Computed values

HSEsol gives the point defect Sb_As (next to 3 As, 2 Hf and 3 Mo) in MoHfAs4 [Cm] (1 out of 24) a theoretical occupied-unoccupied gap of 0.118 eV.
DFT (PBE) predicts that the (100) surface plane of ordered Hf0.6Ti0.4N [C2/m] (film thickness 13.6 Å) has a near-Fermi-level density of states (DOS, window half-width ≈ 0.2 eV) of 0.479 states/eV per atom.
PBEsol+D3(BJ) gives Al3In3As5P [Cm] an electron effective mass m* of 0.06 mₑ.
DFT (LDA) gives the (100) surface plane of Ga3Co [P42/mnm] (film thickness 15.7 Å) an E_vac − EF of 4.55 eV.
DFT (PBE) gives ordered RbSnCl2.5Br0.5 [Cmmm] a harmonic average of the effective mass of holes over crystal directions of 0.079 mₑ.
PET-MAD-S 1.6+D3(BJ) (machine-learned potential) gives CuAgClBr [P3m1] an enthalpy of formation of -0.51 eV per atom.
DFT (PBEsol) gives the (11-20) surface of AlBNP [P3m1] (9.5 Å film) a theoretical lowest direct bandgap of 1.573 eV.
DFT (r2SCAN) predicts that LiAlO2 [Pna21] has an enthalpy of formation of -3.03 eV per atom. In the lab, LiAlO2 (P41212) shows a formation enthalpy of -1190 kJ/mol (298 K, Kubaschewski's thermochemical tables).
PET-MAD-S 1.6 (machine-learned potential) predicts that the point defect Pb_Cd[0] in CdPb3SSe3 [R3m] (32-atom cell, μi = μi(pure element)) has a ΔEf of 0.11 eV.
DFT (PBEsol) predicts that the point defect Y_Cd in zinc-blende CdO (12.5% Y doping) has a unit-cell parameter a of 5.092 Å, an average distance from the dopant site to its 4 nearest neighbors of 2.148 Å and a per-atom volume change ΔV/V0 of 1.499 %.
DFT (PBEsol) gives the (11-20) surface plane of GaAgSeTe [P3m1] (film thickness 3.8 Å) a surface formation energy of -0.06 J/m2.
DFT (PBE) predicts that the (11-20) surface of RhCu [P-6m2] (6.7 Å film) (remark: doubtful) has a magnetic moment of 0.19 μB per atom.
PBE+D3(BJ) predicts that Al6P4SbAs [Cm] (remark: doubtful) has a harmonic average of the effective mass of holes over crystal directions of 0.470 mₑ.
DFT (r2SCAN) predicts that the point defect Ag_Mg (site 2 of 2) in ordered Mg2Ge0.5Si0.5O4 [P3m1] (12.5% Ag doping) has a theoretical width of the largest electronic gap close to EF of 2.610 eV and a theoretical occupied-unoccupied gap of 0.000 eV.
DFT (PBE) predicts that the (11-20) surface plane of AuAsTe2 [P3m1] (film thickness 4.7 Å) has an E_vac − E_VBM of 4.54 eV.
DFT (PBEsol) predicts that the (100) surface plane of AlGa2SbAs2 [I-4m2] (film thickness 4.1 Å) has an E_vac − E_CBM of 3.94 eV.